Calculated properties

DFT-HSE06 predicts that K2Tl10U3O15 (C2/m) has a calculated minimum vertical gap between the valence and conduction bands of 2.80 eV.

DFT-HSE06 gives LaCuS2 (P21/c) a calculated minimum vertical gap between the valence and conduction bands of 2.20 eV.

DFT-HSE06 predicts that Ca6TeO6(O2)3 (R-3) has a calculated minimum vertical gap between the valence and conduction bands of 4.06 eV.

DFT-HSE06 predicts that K3LuI6 (R-3) has a calculated minimum vertical gap between the valence and conduction bands of 4.77 eV.

DFT-HSE06 predicts that Zr3Sn8O22 (P-1) has a calculated minimum vertical gap between the valence and conduction bands of 4.18 eV.

r2SCAN+rVV10 gives BaHg2BeS4 (I222) a calculated minimum vertical gap between the valence and conduction bands of 1.37 eV.

DFT-HSE06 predicts that BaAsS3 (C2/m) has a calculated minimum vertical gap between the valence and conduction bands of 2.19 eV.

DFT-HSE06 gives RbGe2F5 (Ima2) a calculated minimum vertical gap between the valence and conduction bands of 5.02 eV.

DFT-HSE06 predicts that Tl2BiCu3Se4 (P-1) has a calculated minimum vertical gap between the valence and conduction bands of 0.76 eV.

DFT-r2SCAN gives Cs3MgH5 (P4/mmm) a calculated minimum vertical gap between the valence and conduction bands of 3.20 eV.

HSE06+D3 predicts that β-Cu2HgI4 (I-42m) has a calculated minimum vertical gap between the valence and conduction bands of 1.86 eV, a crystal density of 6.39 g/cm³ and an energy above the convex hull of competing phases of -2 meV/atom. In the lab, it shows a density of 6.116 g/cm³ (tetragonal (red)). In the lab, Cu2HgI4 (I-42m) shows a band gap of 1.96 eV (film, optical measurement).

DFT-HSE06 predicts that NaSbF6 (R-3) has a calculated minimum vertical gap between the valence and conduction bands of 7.81 eV.